Calculated properties

Q: What does r2SCAN+rVV10 give for HgGaTeSeI (Cm)?
A: The density ρ is 6.18 g/cm^3 and the cohesive energy Ec is 2.45 eV per atom.

Task: estimate the r2SCAN+rVV10 result for NiAlAsSe (P3m1).
Answer: volume 18 Å^3/atom

Q: What does r2SCAN+rVV10 give for molybdenum nickel phosphide (Mo5NiP2) (P1) (spin polarization neglected)?
A: The volume is 14 Å^3/atom.

Q: What does r2SCAN+U give for copper aluminate (I4_1/amd)?
A: The volume is 9 Å^3/atom.
When CuAl2O4 (Fd-3m) is measured, the volume is 9.33 Å³/atom (diffraction).

Q: What does r2SCAN+rVV10 give for GeMoO5 (Cc)?
A: The volume is 11 Å^3/atom.

Q: What does r²SCAN give for MgCdZnO3 (P61)?
A: The density ρ is 5.45 g/cm^3, the formation energy ΔEcp relative to the most competing phases is 73 meV/atom and the cohesive energy Ec is 4.01 eV per atom.

Task: estimate the r2SCAN+rVV10 result for cadmium zinc iron sulfide (Cd2Zn5Fe2S10) (Pma2).
Answer: shear modulus 24 GPa and elastic modulus 64 GPa

Q: What does r2SCAN+rVV10 give for copper indium antimonide (Cu3In2Sb4) (P3)?
A: The volume is 26 Å^3/atom.

Q: What does r²SCAN give for silver technetium bromide (Ag2TcBr6) (P-31m)?
A: The total magnetic moment per atom is 0.0 Bohr magnetons per atom.

Q: What does GGA-PBEsol give for Bi2SnO6 (P312) (compare: mixture)?
A: The DFT energy gap at the PBEsol level is 1.16 eV.

Task: estimate the r2SCAN+rVV10 result for Zn3TeO4Se2 (P4mm).
Answer: density ρ 5.28 g/cm^3, formation energy ΔEcp relative to the most competing phases 275 meV/atom, cohesive energy Ec 3.35 eV per atom and density of states at the Fermi energy 0.25 per eV per atom

Q: What does r²SCAN give for barium molybdenum tin arsenide (Ba2MoSnAs4) (P-1)?
A: The density ρ is 5.54 g/cm^3, the formation energy ΔEcp relative to the most competing phases is 114 meV/atom, the cohesive energy Ec is 3.78 eV per atom and the density of states at the Fermi energy is 0.26 per eV per atom.

Task: estimate the r2SCAN+U+rVV10 result for CrRuSbO7 (P1).
Answer: volume 11 Å^3/atom

Task: estimate the HSE result for iron titanium oxide (Fe2Ti2O7) (Cc).
Answer: HSE06 mean altermagnetic band splitting 0.057 eV

Q: What does the learned potential PET-MAD, at its own relaxed structure and not DFT's give for barium palladium oxide (BaPdO2) (C2/c)?
A: The MLIP-relaxed volume is 18.76 Å^3/atom, the formation energy from a machine learning potential at its own optimized geometries is -1.826 eV per atom and the machine-learned force field energy above the hull of competing phases at MLFF-optimised geometries is 1 meV/atom.

Q: What does r²SCAN give for Al2BN3 (P2_1)?
A: The calculated Eg is 2.6 eV.

Task: estimate the r²SCAN result for ThNi2 (Cmmm) (no spin).
Answer: E_f -0.4 eV per atom

Q: What does r2SCANh give for samarium lutetium oxide (Sm4Lu2O9) (C2/m) (remark: 4f levels left out)?
A: The calculated smallest direct band-gap energy Eg,dir is 5.19 eV and the calculated band gap with SOC is 4.91 eV.

Task: estimate the r2SCAN+D4 result for molybdenum disulfide (P6_3/mmc).
Answer: calculated smallest direct band-gap energy Eg,dir 1.80 eV

Task: estimate the r²SCAN result for zirconium cobalt germanide (ZrCo3Ge3) (C2/m).
Answer: volume 15 Å^3/atom

Q: What does r2SCAN+rVV10 give for ruthenium tungsten oxide (RuWO6) (P-1)?
A: The density ρ is 6.63 g/cm^3, the formation energy ΔEcp relative to the most competing phases is 115 meV/atom, the cohesive energy Ec is 5.55 eV per atom and the density of states at the Fermi energy is 0.12 per eV per atom.

Q: What does r²SCAN give for titanium tungsten nitride (Ti3WN6) (P-1)?
A: The total magnetic moment per atom is 0.0 Bohr magnetons per atom.

Task: estimate the r2SCAN+rVV10 result for Ni4Co3V9B18N18Cl32 (Cm).
Answer: volume 16 Å^3/atom

Task: estimate the r²SCAN result for GaTcO4 (I41md).
Answer: calculated Eg 0.0 eV

Q: What does r²SCAN give for Ba2NiGe2P5 (P4/nmm)?
A: The E_f is -0.4 eV per atom.

Q: What does r²SCAN give for the (101) surface plane of manganese nickel germanide (Mn3Ni24Ge5) (P4/mmm)?
A: The γ_surf is 2.4 J/m^2.

Q: What does r²SCAN give for titanium chromium silicide (TiCrSi2) (Cmce)?
A: The density ρ is 4.81 g/cm^3, the formation energy ΔEcp relative to the most competing phases is 56 meV/atom, the cohesive energy Ec is 4.87 eV per atom and the density of states at the Fermi energy is 0.52 per eV per atom.

Task: estimate the r²SCAN result for Fe2Se3 (Imm2).
Answer: transport spin polarization for the optimal current direction 0.00 %, max. AM spin splitting 0.00 eV, avg. altermagnetic splitting ΔE_avg 0.000 eV and E(lowest non-altermagnetic order) − E(lowest altermagnetic order) -4.8 meV per magnetic atom

Task: estimate the r²SCAN result for the (320) surface of Ti2P (Pnnm).
Answer: work function φ 3.7 eV

Q: What does r2SCAN+rVV10 give for intermetallic Zr5GaBi2 (Pnma)?
A: The volume is 22 Å^3/atom.

Task: estimate the r²SCAN result for the (101) surface of Mg3MoN4 (Fmm2) (remark: may be polar).
Answer: γ_surf 1.2 J/m^2

Q: What does r2SCAN+U give for NaTi3RuV2O14 (Cm) (remark: the magnetic order is undecided)?
A: The maximum local magnetic moment is 1.14 μB and the magnetization is 0.00 T.